Calculated properties

DFT (r2SCAN) run on cubic MgGa3 in Pm-3m finished: cell volume per atom = 17.8 Å3/atom
DFT (r2SCAN) run on monoclinic ScTaO4 (scandium tantalate) in P21/c finished: heat of formation = -3.48 eV/atom
DFT (r2SCAN) run on rhombohedral Nb2AlC in R3m finished: resistivity ρ at 300 K = 15.7 uOhm cm [measured: Nb2AlC (P63/mmc): resistivity 29 μΩ cm (300 K)]
SCAN run on Pd2Co3In3 in P-62m finished: electronic DOS in a window of about ±0.2 eV centered on the Fermi energy = 0.486 states/eV per atom, degree of spin polarisation around EF = -27.16 %, maximum site-projected spin moment = 1.723 μB